Simulation summary

[DFT-PBE] Cu2GaAlS4 in I-4: theoretical direct band gap = 1.125 eV
[SevenNet-0 (machine-learned potential)] Y2C3 in I-43d, +2.25% biaxial strain in the (001) plane, other dimensions held: energy difference ΔE with respect to the unstrained lattice = 11.69 meV per atom, mean in-plane stress (negative in compression) = 5.692 GPa
[GLLB-SC] trigonal Se in P3221, -0.75% uniaxial strain along [11-20] (remark: doubtful): direction-averaged hole mass m_h (harmonic mean) = 0.405 m_0 [expt.: unstrained Se (trigonal, P3121): hole mass = 1.4 m_e (density-of-states)]
[DFT-PBEsol] MnFe6Pt in #123: magnetic moment per atom = 2.15 μ_B/atom
[DFT-PBE] face-centered cubic Co: cell volume per atom = 10.9 A^3/atom [expt.: volume = 11.17 Å³/atom (diffraction)]
[DFT (r2SCAN)] Nb3VC2N2 in #160, on the lattice of Hf3VC2N2: avg. NN distance r_NN = 2.201 Å, ⟨d⟩ from the Nb site to its 6 NNs = 2.251 Å
[PW91] GaB3N2P2 in #25: theoretical VBM–CBM gap = 0.61 eV
[DFT-PBEsol] MgCu2-type LaAl2: lowest optical-branch frequency at the BZ center (negative for an imaginary mode) = 106.5 1/cm